trigonal Ca2Pb4Se3Br6 [P-3m1] / hybrid DFT (HSE06) / theoretical E_gap: 1.36 eV
trigonal MoPSe2 [P-3m1] / hybrid DFT (HSE06) / theoretical E_gap: 1.19 eV
Cs2CdI2Cl2 [I4/mmm] / hybrid DFT (HSE06) / theoretical E_gap: 3.41 eV
hexagonal Ca2Ga2I [P6_3/mmc] / r2SCAN+rVV10 / theoretical E_gap: 0.00 eV
tetragonal PtAl5 [I4/mcm] / DFT (r2SCAN) / theoretical E_gap: 0.00 eV
α-GeSe [Pnma] / rev-vdW-DF2 / theoretical E_gap: 0.64 eV; vs lab value: band gap = 1.0 eV (single crystal, optical absorption)
orthorhombic K2AgSb [Cmcm] / hybrid DFT (HSE06) / theoretical E_gap: 1.70 eV
orthorhombic BNH2 [Amm2] / HSE06+D3 / theoretical E_gap: 4.66 eV
tetragonal LiTc2B2 [P4/mbm] / DFT (r2SCAN) / theoretical E_gap: 0.00 eV
I-Cu2MoS4 / hybrid DFT (HSE06) / theoretical E_gap: 1.91 eV
ilmenite-type ZnSiO3 [R-3] / hybrid DFT (HSE06) / theoretical E_gap: 6.06 eV
Cs2NiSb2 [Cmmm] / hybrid DFT (HSE06) / theoretical E_gap: 0.00 eV
cubic Li2AgSi [F-43m] / DFT (r2SCAN) / theoretical E_gap: 0.00 eV
gamma-Nb4N3 [I4/mmm] / DFT (r2SCAN) / theoretical E_gap: 0.00 eV; vs lab value: Nb4N3 (tetragonal, I4/mmm): band gap = 0 eV (a metal, no gap)
gamma-GaSe [R3m] / hybrid DFT (HSE06) / theoretical E_gap: 1.86 eV; vs lab value: band gap = 2.01 eV (295 K, photoluminescence peak)
rhombohedral NaBiTeS [R3m] / hybrid DFT (HSE06) / theoretical E_gap: 2.03 eV
hexagonal Ac3IrPt2Sn3 [P-62m] / DFT (r2SCAN) / theoretical E_gap: 0.00 eV
SrCu2O2 [I41/amd] / hybrid DFT (HSE06) / theoretical E_gap: 3.23 eV; vs lab value: band gap = 3.3 eV (298 K)
cotunnite-type ZrO2 [Pnma] / PBE0 / theoretical E_gap: 5.25 eV; vs lab value: ZrO2 (phase not stated): band gap = 5.6 eV (nominal reported gap)
monoclinic Pr2ScRhO6 [P2_1/c] / hybrid DFT (HSE06) (remark: 4f levels left out) / theoretical E_gap: 3.61 eV
hexagonal BaTiS3 [P6_3mc] / GW (G0W0@r2SCAN) / theoretical E_gap: 0.86 eV; vs lab value: BaTiS3 (hexagonal, P63cm): band gap = 0.3 eV (approximate value)
tetragonal InBF4 [I4_1/amd] / r2SCAN+rVV10 / theoretical E_gap: 4.64 eV
tetragonal MgSiP2 [P-4m2] / hybrid DFT (HSE06) / theoretical E_gap: 1.49 eV; vs lab value: MgSiP2 (chalcopyrite, I-42d): band gap = 2.03 eV
α-MgH2 [P42/mnm] / hybrid DFT (HSE06) / theoretical E_gap: 4.85 eV
tetragonal Cs2PdI6 [I4/mmm] / HSE06 with spin-orbit coupling / theoretical E_gap: 0.84 eV
rhombohedral Mg2GaSbO6 [R3] / hybrid DFT (HSE06) / theoretical E_gap: 4.55 eV
monoclinic CsTlSb2O4 [C2], start: r²SCAN / GW (G0W0@r2SCAN) / theoretical E_gap: 3.75 eV
MgF2 [I4/m] / hybrid DFT (HSE06) / theoretical E_gap: 9.50 eV; vs lab value: MgF2 (P42/mnm): band gap = 12.4 eV (reflectance)
monoclinic AgAuCl2 [C2/m] / hybrid DFT (HSE06) / theoretical E_gap: 2.85 eV
tetragonal BaCa7Br8F8 [P4mm] / DD-r2SCANH with spin-orbit coupling / theoretical E_gap: 7.74 eV
monoclinic Hg3Ge3Si5O17 [C2] / hybrid DFT (HSE06) / theoretical E_gap: 1.95 eV
tetragonal Th2O3Se [P4/nmm] / hybrid DFT (HSE06) / theoretical E_gap: 2.07 eV